First-principles data

| compound | space group | case | expt. | functional | remark | result |
|---|---|---|---|---|---|---|
| MnFe$_2$Pd$_4$Pt$_5$ | Pmm2 | on the lattice of MnFe2Pd4Ni5 | - | LDA | - | total magnetic moment per atom 1.02 μ_B/atom |
| Al2InGaO6 | P-3m1 | - | - | CHGNet 0.3.0 (machine-learned potential) | - | V/N 10.6 Å³ per atom |
| ScLuO3 | P3m1 | - | - | r²SCAN | - | theoretical VBM–CBM gap 3.97 eV |
| InAl3N4 | P3m1 | at 10 GPa | - | PBE+D3(BJ) | - | V/N 11.1 Å³ per atom |
| clinoenstatite (MgSiO$_3$) | - | +3.38% shear strain between [010] and [001] | unstrained MgSiO3 (enstatite, Pbca): band gap 8.8 eV (300 K, normal-incidence specular reflectance) | HSE06@PBE | - | theoretical VBM–CBM gap 6.48 eV |
| Ti$_2$Pt$_2$S$_4$Te$_3$Se | - | 2D form, on the lattice of Sn2Pt2S4Te3Se | - | GGA-PBE | doubtful | E$_{vac}$ − E$_F$ 4.98 eV |
| WS$_2$ | Pa$\bar{3}$ | - | - | r²SCAN | - | density of states within about 0.4 eV of the Fermi energy 1.009 states/eV per atom |
| In$_4$NPAs$_2$ | R3m | - | - | GGA-PBEsol | - | formation energy 0.01 eV/atom |
| Sc2InBN4 | R-3m | - | - | r²SCAN | doubtful: it includes the strain energy of another functional's geometry | formation energy -0.60 eV/atom |
| SnGe$_4$SSe$_4$ | C2/m | - | - | rev-vdW-DF2 | - | incompressibility 55 GPa |
| GeBiSbS$_4$ | - | 2D form, +2% biaxial strain in its plane | - | GGA-PBEsol | - | energy relative to the unstrained structure 5.761 meV/atom; mean in-plane 2D stress (positive = tensile) 2.583 N/m |
| wurtzite CdTe | P6$_3$mc | started as Cmc21 | CdTe (F-43m): shear modulus 14.2 GPa; CdTe (cubic, F-43m): Young's modulus 36.52 GPa | Stillinger-Weber (force field) | - | Hill-averaged shear modulus G$_H$ 15.35 GPa; Hill-averaged Young's modulus 38.93 GPa; C$_{11}$ 49.44 GPa; C$_{12}$ 18.43 GPa; C$_{13}$ 16.21 GPa; C$_{33}$ 51.68 GPa |
| NaCuHfN2 | P-4m2 | - | - | r²SCAN | - | hole eff. mass (directional harmonic avg.) 1.505 m_e |
| CdMg$_3$SSe$_3$ | R3m | - | - | GGA-PBE | - | theoretical VBM–CBM gap 2.00 eV |
| Ge$_2$Si$_3$ | C2/m | +2.4% biaxial strain in the (001) plane, other dimensions held | - | GGA-PBEsol | - | theoretical min. direct gap 0.717 eV |
| NiFe | C2/m | -3% uniaxial strain along [010] | unstrained NiFe (P4/mmm): volume 11.49 Å³/atom (diffraction) | MEAM (force field) | - | V/N 11.4 Å³ per atom |
| YPb2NbO6 | P4/mmm | - | - | GGA-PBEsol | - | V/N 14.5 Å³ per atom |
| ZrVN$_2$ | Imm2 | - | - | r²SCAN | doubtful: it includes the strain energy of another functional's geometry | formation energy -1.36 eV/atom |
| cotunnite (PbCl$_2$) | Pnma | +2.4% biaxial strain in the (010) plane | - | GGA-PBEsol | - | longest center-to-vertex distance in the Pb coordination polyhedron 3.136 Å; strain perpendicular to the (010) plane -2.137 % |
| PdTe$_2$ | - | 2D form, -2% biaxial strain in its plane | - | MACE-MPA-0 (machine-learned potential) | without LO-TO splitting | maximum zone-center phonon frequency (no LO-TO splitting) 218 1/cm |
| Pb$_2$ZrNbO$_6$ | P4mm | -1.2% biaxial strain in the (001) plane | - | r²SCAN | - | strain perpendicular to the (001) plane 1.571 % |
| Al3PAs2 | P3m1 | - | - | PET-MAD-S 1.6 (machine-learned potential) | - | V/N 22.1 Å³ per atom |
| CoNiO$_2$ | P2/m | -3% biaxial strain in the (010) plane, other dimensions held | - | GGA-PBE | - | total magnetic moment per atom 0.00 μ_B/atom |
| Li$_2$CuClBr$_2$ | P3m1 | - | - | r2SCAN+D3(BJ) | - | effective mass of electrons 0.39 m_e |
| Ti$_2$GaSeS$_2$ | C2 | +1.2% uniaxial strain along [010] | - | GGA-PBEsol | - | longest center-to-vertex distance in the Ga coordination polyhedron 2.675 Å; average Poisson strain -0.327 % |
| cubic PdSe$_2$ | - | - | - | GGA-PBE | - | density of states within about 0.4 eV of the Fermi energy 0.577 states/eV per atom |
| TiNbO$_4$ | P$\bar{4}$m2 | at 3 GPa | - | GGA-PBEsol | - | density of states within about 0.2 eV of the Fermi energy 0.707 states/eV per atom; spin polarisation near the Fermi level 84.03 %; highest spin magnetic moment among all atomic sites 0.349 Bohr magnetons |
| WMoSe4 | P-6m2 | +3.6% biaxial strain in the (0001) plane, other dimensions held | - | r2SCAN+rVV10 | - | energy relative to the unstrained structure 37.55 meV/atom; average in-plane stress (tensile positive) 7.525 GPa |
| GeTiO$_3$ | Amm2 | - | - | r²SCAN | - | V/N 12.2 Å³ per atom |
| CdSbS$_2$Br | C2/m | -1.5% uniaxial strain along [100] | - | PET-MAD-S 1.6 (machine-learned potential) | - | energy relative to the unstrained structure 0.748 meV/atom; applied uniaxial stress (σ > 0 for tension) -0.631 GPa |
| FeI$_2$ | P$\bar{3}$m1 | +2% uniaxial strain along [11-20], other dimensions held | unstrained FeI2 (P-3m1): ordered moment 3.7 μB (for Fe) | r2SCAN+rVV10 | - | density of states within about 0.4 eV of the Fermi energy 0.767 states/eV per atom; highest spin magnetic moment among all atomic sites 3.513 Bohr magnetons; energy relative to the unstrained structure 2.246 meV/atom; applied uniaxial stress (σ > 0 for tension) 1.167 GPa |
| FeTi | Pm$\bar{3}$m | - | - | GGA-PBEsol | doubtful | density of states within about 0.2 eV of the Fermi energy 0.296 states/eV per atom |